## tetragonal germanium(IV) sulfide [P42/nmc]
r2SCAN+D3(BJ) results
density: 3.425 g/cm^3
average nearest-neighbor distance: 2.233 Å
cell parameter a: 3.473 Å
lattice constant c: 10.99 Å
shortest Ge–X distance (X any atom): 2.233 Å
measured: a = 3.469, c = 10.975 Å (powder, Rietveld refinement); GeS2 (orthorhombic, Fdd2): density = 2.94 g/cm³ (287 K)

## hexagonal Ca3Al [P-6m2]
HSE06 results
K0: 21 GPa

## tetragonal Cs2NiO2 [I4/mmm]
r2SCAN50 results
V/N: 26.0 Å³/atom

## Fe3Si [I4/mmm]
PBEsol results
V/N: 10.6 Å³/atom
measured: Fe3Si (Fm-3m): volume = 11.34 Å³/atom (diffraction)

## monoclinic Cu4Zn2SiGeS8 [Pm], using the Cu4Cd2SiGeS8 cell parameters
HSE06 results
lowest optical phonon frequency at Γ (imaginary shown as negative): 64.50 cm⁻¹

## KLuO2 [P63/mmc], on the lattice of KYO2
r2SCAN results
calculated minimum direct energy gap: 3.952 eV

## tetragonal BeZnS2 [P-4m2]
PBEsol results
electron band mass: 0.41 mₑ

## trigonal NiIr2 [P-3m1], using the RuIr2 cell parameters
HSE06 results
net magnetic moment μ: 0.38 μB per atom

## LaMn2Si2 [I4/mmm]
mBEEF results
density of electronic states g(E) within roughly 0.2 eV on either side of the Fermi level: 0.639 states/eV per atom
spin polarisation near the Fermi level: -51.18 %
highest spin magnetic moment among all atomic sites: 3.790 Bohr magnetons
measured: ordered moment = 2.74 μB (for Mn, 4.2 K, neutron powder diffraction)

## triclinic Ag2VAsO6 [P-1]
PBEsol results
remark: without LO-TO splitting
maximum zone-center phonon frequency (no LO-TO splitting): 933 cm⁻¹

## tetragonal HfZrMoAu [P4mm]
PBEsol results
intrinsic resistivity at 300 K: 25.0 uOhm cm

## orthorhombic zinc germanium nitride [Pna21], (001)-plane biaxial strain: +2.25%, cell clamped out of plane
PBEsol results
static k value: 11.5

## monoclinic Sr2AlIn3 [Cm]
MACE-MPA-0 (machine-learned potential) results
remark: without LO-TO splitting
maximum zone-center phonon frequency (no LO-TO splitting): 215 cm⁻¹

## PdAu2Zn [P4mm]
PBEsol results
intrinsic resistivity at 300 K: 4.8 uOhm cm

## KLiO [Cmce], +2.25% shear strain between [100] and [010]
PBEsol results
mean electronic dielectric constant ε∞: 3.087
directionally averaged long-wavelength refractive index: 1.757

## tetragonal ScPd4ZnGa2 [P4/mmm]
rev-vdW-DF2 results
density of electronic states g(E) within roughly 0.2 eV on either side of the Fermi level: 0.505 states/eV per atom